First-principles data

InAl3N2Sb2 [Cm] by HSEsol -> calculated band gap 0.00 eV
PtMo2S3Se3 [P3m1] by GFN1-xTB (tight binding) (remark: doubtful: it relaxed to a cell whose proportions differ from the given one's by over 8%; without LO-TO splitting) -> top optical phonon 296 cm-1
In4NP3 [Pmm2] by PET-OMat-S (machine-learned potential) -> volume 23.5 Å³/atom
RbNaMgO2 [C2/c], at 5 GPa by r2SCAN meta-GGA -> volume 14.7 Å³/atom
TlInPBi [Cc] by DFT-LDA -> highest zone-centre vibration of the computed cell 308.8 cm⁻¹
CsNa2As [Fm-3m] by SCAN -> mean electron mass 0.12 m_e
ScCuS2 [P3m1] by HSE06 hybrid DFT -> calculated band gap 1.99 eV; vs experiment: band gap = 2.05 eV (powder, diffuse reflection spectroscopy)
Ti2IClBr4 [Pm] by DFT-LDA (remark: doubtful: it includes the strain energy of another functional's geometry) -> energy of formation -1.54 eV/atom
NiAs-type aluminum phosphide [P6_3/mmc] by DFT (PBEsol) -> volume 15.9 Å³/atom
PdPtSi2 [Pmn2_1], keeping the CoPtSi2 lattice by r2SCAN meta-GGA -> phonon-limited resistivity at 300 K 13.1 μΩ cm
Mg2Sc4Pd3Zn3 [Imm2] by r2SCAN+SOC (remark: doubtful: it includes the strain energy of another functional's geometry) -> energy of mixing from Sc2PdZn and Mg2PdZn in the Fm-3m structure -20.14 meV/atom
Ag6As2O6SeS [R3] by DFT (PBEsol) (remark: doubtful: the cell is unstable against strain in DFT) -> elastic constant C11 64.39 GPa, elastic constant C12 36.93 GPa, elastic constant C13 18.93 GPa, elastic constant C33 38.26 GPa, elastic constant C44 -13.19 GPa
FePb2 [I4/mcm] by LDA (VWN) -> density of states within about 0.2 eV of the Fermi level 0.837 states/eV per atom, spin polarisation near the Fermi level -43.07 %, largest spin moment on one atom 2.425 μB
Y2O2ClBr [P4mm] by MACE-MPA-0 (machine-learned potential) (remark: doubtful: it relaxed to a cell whose proportions differ from the given one's by over 8%) -> energy of formation -3.13 eV/atom
KAgF6 [R-3m] by r2SCAN meta-GGA -> hole mass (harmonic mean over directions) 4.005 m_e
SiGe4C [P3m1], uniaxial [1-100] strain of +2.25% by GFN1-xTB (tight binding) -> calculated band gap 0.00 eV
Sc2InAlN4 [Cm] by DFT (PBEsol) -> lowest optical phonon at the zone centre (negative if imaginary) 149.1 cm⁻¹
Y3Rh2Ag [P4/mmm], (001) plane strained biaxially by -1.5% by PET-OMAD-S (machine-learned potential) -> lowest optical phonon at the zone centre (negative if imaginary) 63.64 cm⁻¹
AlB4N4P [R3m] by mBEEF -> calculated smallest direct gap 1.856 eV
Ti2Ge [I4/mcm] by r2SCAN meta-GGA (remark: without LO-TO splitting) -> top optical phonon 343 cm-1
ScIn2AlN4 [Cmmm] by PET-MAD-S 1.6 (machine-learned potential) -> volume 11.2 Å³/atom
Na2InAlSe2S2 [C2] by DFT (PBEsol) -> mean electronic relative permittivity 4.849, long-wavelength refractive index (mean over directions) 2.202
rock-salt yttrium nitride, +3% [001] uniaxial strain, lateral dimensions fixed by PET-OMAD-S (machine-learned potential) -> energy relative to the unstrained cell 11.62 meV/atom, uniaxial stress, positive in tension 8.204 GPa
TlCuS [P4/nmm] by DFT-LDA -> volume 19.1 Å³/atom
Hf3Zr2S6Se4 [P3m1], at 1 GPa by r2SCAN+D3(BJ) -> change in volume -2.917 %
VCo3Al2 [P4/mmm] by DFT (PBEsol) -> elastic constant C13 167.2 GPa, elastic constant C33 287.5 GPa, elastic constant C44 133.6 GPa, largest spin moment on one atom 0.699 μB, Poisson's ratio (Hill average) 0.302, longitudinal speed of sound in a polycrystal 6.825 km/s
NbZnI4 [C2/m] by rVV10 -> volume 32.8 Å³/atom
CdPdNiIn [F-43m], keeping the MgPdNiIn lattice by r2SCAN meta-GGA -> mean distance to the nearest neighbour 2.724 Å, mean distance from the Cd site to its 8 nearest neighbours 2.724 Å
CaCu2Sn2 [C2/m] by HSE06 hybrid DFT -> elastic Debye temperature 266.3 K
Mg2PN3 [Cmc2_1] by PET-MAD-S 1.6 (machine-learned potential) -> energy of formation -1.16 eV/atom
LiTaF6 (lithium hexafluorotantalate) [Fm-3m] by DFT (PBEsol) (remark: without LO-TO splitting) -> top optical phonon 704 cm-1
wurtzite magnesium telluride [P6_3mc] by HSE06 hybrid DFT -> calculated smallest direct gap 3.306 eV; vs experiment: band gap = 3.49 eV (β, wurtzite, direct)